Crystal  Symmetry  Case  Method  Remark  Result  measured
vacancy-ordered double perovskite cesium hexachlorotellurate  -  -  PBEsol  -  cell volume per atom 31 Å3/atom  volume = 31.69 Å³/atom (diffraction)
cubic perovskite caesium cadmium fluoride  -  -  PBEsol+D3  -  cell volume per atom 18 Å3/atom  -
PtZrS4  -  atomically thin sheet, +1.6% uniaxial strain along a shortest lattice vector  PBE  -  E_vac − E_CBM 5.3 eV  -
tetragonal RuTiBa2O6  P4/mmm  -1% biaxial strain in the (001) plane  WC  -  average DOS within approximately ±0.2 eV of the Fermi level 0.377 states/eV per atom  -
hcp elemental iron  -  -  EAM (force field)  -  B0 102 GPa  Fe (bcc, Im-3m): bulk modulus = 168 GPa
α-germanium(IV) nitride  -  +3% biaxial strain in the (11-20) plane  PBEsol  -  computed smallest valence-to-conduction band gap at the same k-point 1.917 eV  -
rhombohedral TaZrC2  R-3m  -1.2% uniaxial strain along [0001]  PBEsol  -  computed energy band gap 0.0 eV  -
orthorhombic Al2LuLaO6  Imm2  -  PBE  -  computed energy band gap 4.5 eV  -
orthorhombic NbTa3N4  Pmm2  -  PBEsol  doubtful: it includes the strain energy of another functional's geometry  formation energy from the elements -1.4 eV per atom  -
AsI3  P63  -  r2SCAN+D3(BJ)  -  lowest optical phonon frequency at Γ (imaginary shown as negative) 32.64 cm⁻¹  -
trigonal Cd6S5Te  P3m1  -  Stillinger-Weber (force field)  -  lowest optical phonon frequency at Γ (imaginary shown as negative) 37.90 cm⁻¹  -
trigonal Sn2AuLi  P-3m1  -1.5% uniaxial strain along [0001], other dimensions held  TPSS  -  average DOS within approximately ±0.2 eV of the Fermi level 0.351 states/eV per atom; Fermi velocity averaged over the Fermi surface 9.874 10⁵ m/s; uniaxial stress σ (positive in tension) -0.925 GPa  -
trigonal trimagnesium diphosphide  P-3m1  -  r2SCAN  -  lowest optical phonon frequency at Γ (imaginary shown as negative) 148.2 cm⁻¹; mean electronic dielectric constant ε∞ 7.830; long-wavelength index of refraction (isotropic average) 2.798  -
MgSnCTe  R3m  -  PET-MAD-S 1.6 (machine-learned potential)  -  B0 42 GPa  -
rhombohedral NiPd  R-3m  -  WC  -  average DOS within approximately ±0.2 eV of the Fermi level 1.585 states/eV per atom; Fermi velocity averaged over the Fermi surface 2.895 10⁵ m/s; spin polarization near EF -78.67 %; largest local magnetic moment (spin contribution) 0.812 Bohr magnetons  -
ilmenite-type manganese metastannate  -  -2.25% biaxial strain in the (0001) plane, other dimensions held  r2SCAN  -  largest local magnetic moment (spin contribution) 4.506 Bohr magnetons; strain energy 17.90 meV per atom; avg. in-plane stress (+ = tension) -10.74 GPa  -